Computed values

1. cubic ordered CdSe₀.₇₅S₀.₂₅ (No. 215), -0.5% (001) biaxial strain: HSE06@PBE theoretical smallest direct gap 1.387 eV
2. rhombohedral ordered CdSe₀.₅Te₀.₅ (No. 160), +1% (0001) biaxial strain: HSE06@PBE theoretical smallest direct gap 0.789 eV
3. tetragonal InLaBaO₄ (No. 107): DFT-r2SCAN theoretical smallest direct gap 3.780 eV
4. cubic TiSrO₃ (No. 221): GW (G0W0 from PBE) theoretical smallest direct gap 3.579 eV [measured: smallest direct gap 3.75 eV (perovskite, ellipsometry)]
5. orthorhombic Pb₃F₅I (No. 36), under 4.5 GPa pressure: WC theoretical smallest direct gap 3.454 eV
6. ScAlO3 (R32), -1.2% uniaxial strain along [0001]: optB88-vdW theoretical smallest direct gap 4.362 eV
7. orthorhombic Al₂MgS₄ (No. 62), +2.25% (010) biaxial strain: HSE06@PBE theoretical smallest direct gap 3.876 eV [measured: unstrained Al2MgS4 (Pnma): band gap 4.14 eV (single crystal, 300 K, optical energy gap)]
8. monoclinic ordered W₀.₅Mo₀.₅S₁.₅Se₀.₅ (No. 8), under +4.5% shear between [001] and [010]: DFT-PBE theoretical smallest direct gap 1.609 eV
9. Hf2SSe3 (P-3m1): HSE06@PBE theoretical smallest direct gap 2.134 eV [measured: Hf2SSe3 (alloy, P-3m1): band gap 1.35 eV (300 K, optical absorption edge)]
10. 1T-HfS2 (P-3m1), +2% uniaxial strain along [1-100], other dimensions held: HSE06@PBE theoretical smallest direct gap 2.802 eV
11. rhombohedral TiPbO₃ (No. 160): GW (G0W0 from PBE) (remark: doubtful: the step to a band edge, which was taken from another method's bands, may not hold here) theoretical smallest direct gap 3.742 eV
12. rhombohedral HgSr₂B₂O₆ (No. 166), -3% (0001) biaxial strain: LAK theoretical smallest direct gap 1.981 eV
13. orthorhombic TiBaO₃, uniaxial strain ε = +3% along [100]: GW (G0W0 from PBE) theoretical smallest direct gap 4.051 eV [measured: unstrained TiBaO3 (tetragonal, P4mm): smallest direct gap 3.13 eV (single crystal, 298 K, from k^2 extrapolation, optical absorption edge)]
14. trigonal Hf₂ZrS₄Se₂ (No. 156), -0.5% (0001) biaxial strain: PBE0 theoretical smallest direct gap 2.702 eV
15. tetragonal Sn₃ZnO₄ (No. 99): DFT-PBEsol theoretical smallest direct gap 1.584 eV
16. R-Nb₂O₅, +1% (001) biaxial strain: WC (remark: doubtful: the result may owe much to the strain of another method's geometry) theoretical smallest direct gap 2.888 eV [measured: unstrained Nb2O5 (orthorhombic, Pbam): band gap 3.5 eV]
17. tetragonal SnHfPb₂O₆ (No. 87): HSE06@PBE theoretical smallest direct gap 3.527 eV
18. trigonal ordered MoS₀.₅Te₁.₅ (No. 156), -1% (0001) biaxial strain: rev-vdW-DF2 theoretical smallest direct gap 0.656 eV
19. ZnSnO2 (Pmm2), at 4 GPa: DFT (LDA) theoretical smallest direct gap 1.148 eV
20. monoclinic SnSiGeO₆ (No. 3): DFT (LDA) theoretical smallest direct gap 2.598 eV
21. trigonal AgRb₂I₃ (No. 164), fixed K₂AgI₃ cell: TPSS theoretical smallest direct gap 2.856 eV
22. trigonal ordered AlSe₀.₅S₀.₅ (No. 156), +4.5% (0001) biaxial strain: HSE06@PBE theoretical smallest direct gap 2.167 eV
23. SnPb2S3 (Immm), +1.5% biaxial strain in the (001) plane: DFT-PBE (remark: doubtful: the gap is so narrow that the bands may be crossed or inverted) theoretical smallest direct gap 0.169 eV
24. 1:2 ordered perovskite Nb₂MgBa₃O₉, -3.6% strain along [0001], no Poisson relaxation: PBE0@PBE theoretical smallest direct gap 5.450 eV
25. Na2InScO4 (P-3m1): GW (G0W0 from PBE) theoretical smallest direct gap 2.408 eV
26. InGaAl2O6 (R3), -2.4% uniaxial strain along [0001]: DFT-PBE theoretical smallest direct gap 3.205 eV
27. GaSBr, atomically thin sheet, fixed CrSBr cell: DFT-PBEsol theoretical smallest direct gap 1.138 eV
28. Hf2TiSnO8 (P-42m): DFT-PBE theoretical smallest direct gap 3.218 eV
29. hexagonal GaN: DFT-HSE06 theoretical smallest direct gap 2.954 eV [measured: band gap 3.39 eV (300 K)]
30. NaLiY2Te4 (Cm): HSE06@PBE theoretical smallest direct gap 1.839 eV
31. tetragonal CsP₄F₁₃ (No. 82), uniaxial strain ε = -0.75% along [001]: DFT-PBE theoretical smallest direct gap 4.777 eV
32. orthorhombic Zr₃N₂O₃ (No. 36): DFT-PBEsol theoretical smallest direct gap 2.825 eV